DFT results

At the HSE06+D3(BJ) level, 1T-VTe2 [P-3m1] (-1.5% biaxial strain in the (0001) plane) shows a net magnetization of 0.5 μB/atom.
According to DFT (LDA), WVSiN [Pmm2] has a density of states within about 0.2 eV of the Fermi energy of 0.565 states/eV per atom and an average Fermi velocity of 2.699 10⁵ m/s.
According to DFT-r2SCAN, monoclinic Sr₃N₂ [C2/m, No. 12] has a theoretical energy band gap of 1.1 eV.
According to DFT-r2SCAN, tetragonal Pb₂ClF₅ [I4mm, No. 107] has a formation energy from the elements of -2.1 eV atom⁻¹.
At the DFT-r2SCAN level, monoclinic Fr₃Cs₃H₂F₄ [C2/m, No. 12] shows a Fr–neighbour distance averaged over the 6 closest atoms of 3.112 Å and a Cs–neighbour distance averaged over the 6 closest atoms of 3.081 Å.
According to DFT-HSE06, TiSi [P63/mmc] (remark: without LO-TO splitting) has a maximum zone-center phonon frequency (no LO-TO splitting) of 438 1/cm.
According to r²SCAN+SOC, tetragonal BaCaCu [P4/nmm, No. 129] has a formation energy from the elements of 0.0 eV atom⁻¹.
At the DFT-PBEsol level, hexagonal TaNiGa [P-6m2, No. 187] shows a cell volume per atom of 14 Å^3/atom.
According to BEEF-vdW, NiAl4 [R-3m] has a density of states within about 0.2 eV of the Fermi energy of 0.436 states/eV per atom, an intraband plasma frequency ω_p (isotropic average) of 7.652 eV, a free-carrier plasma energy in the ab plane of 7.357 eV, a c-axis Drude plasma frequency of 8.212 eV, a mean ρ_0 × λ over crystal directions of 8.510 10⁻¹⁶ Ω m² and a resistivity–mean free path product in the basal plane of 9.174 10⁻¹⁶ Ω m².
According to GW (G0W0@PBEsol), zincblende BeS (-2% biaxial strain in the (110) plane) has a theoretical energy band gap of 4.1 eV. As measured, unstrained BeS (F-43m) has a band gap of 5.5 eV.
At the DFT-r2SCAN level, rhombohedral GaAlB₃N₅ [R3m, No. 160] shows a cell length a of 2.809 Å, a unit-cell parameter c of 34.55 Å, a mass per unit volume of 4.203 g/cc, an average nearest-neighbour interatomic distance of 1.623 Å, a shortest N–X distance (X in the first shell) of 1.503 Å and a distance from nitrogen to the furthest atom in its first coordination sphere of 1.900 Å.
At the PET-MAD-S 1.6 (machine-learned potential) level, Al6PAs5 [P-4m2] (remark: without LO-TO splitting) shows a maximum zone-center phonon frequency (no LO-TO splitting) of 442 1/cm.
At the DFT-r2SCAN level, hexagonal Li₃P [P6₃/mmc, No. 194] shows a cell volume per atom of 15 Å^3/atom. As measured, Li3P (P63/mmc) has a volume of 14.63 Å³/atom (167 K, diffraction).
At the mBEEF level, cubic LiZrIrSn [F-43m, No. 216] shows an electron band mass of 0.98 mₑ.
According to HSE12s+SOC, tetragonal TiAuIn₂ [P4/mmm, No. 123] (-1.2% uniaxial strain along [001]) has a lowest ω_opt(Γ) (< 0 if imaginary) of 57.17 1/cm.
At the DFT-r2SCAN level, Co3Al2 [R-3m] shows a theoretical energy band gap of 0.0 eV.
At the DFT-r2SCAN level, tetragonal YRh₂GeAs [I4mm, No. 107] shows a formation energy from the elements of -1.0 eV atom⁻¹.
At the HISS level, orthorhombic HfMoGe [Pnma, No. 62] (+1.5% uniaxial strain along [010]) shows a density of states within about 0.4 eV of the Fermi energy of 0.282 states/eV per atom, a strain energy of 1.515 meV atom⁻¹ and a uniaxial stress (+ tensile, − compressive) of 2.146 GPa.
According to DFT-PBEsol, tetragonal ZnTi [P4/nmm, No. 129] has a cell volume per atom of 15 Å^3/atom.
At the DFT-r2SCAN level, tetragonal Ga₂AsSb [P-4m2, No. 115] (+2.25% biaxial strain in the (001) plane, other dimensions held) shows an average nearest-neighbour interatomic distance of 2.581 Å, a shortest Ga–X distance (X in the first shell) of 2.535 Å and a distance from gallium to the furthest atom in its first coordination sphere of 2.655 Å.
At the BLYP level, tetragonal PoAlGaTe₄ [I-4, No. 82] (remark: doubtful: it includes the strain energy of another functional's geometry) shows a formation energy from the elements of -0.3 eV atom⁻¹.
According to mBEEF, rhombohedral GaAlO₂ [R-3m, No. 166] (+1.2% uniaxial strain along [1-100]) has a cell volume per atom of 10 Å^3/atom.
According to DFT-r2SCAN, hexagonal Sc₂PBi [P6₃/mmc, No. 194] (+1.5% biaxial strain in the (11-20) plane) has an ε_⊥ (normal to the (11-20) plane) of -1.683 %.
At the GW (G0W0@PBEsol) level, orthorhombic Y₂S₂Se [Immm, No. 71] (+2.25% shear strain between [010] and [100]) shows a theoretical energy band gap of 2.9 eV.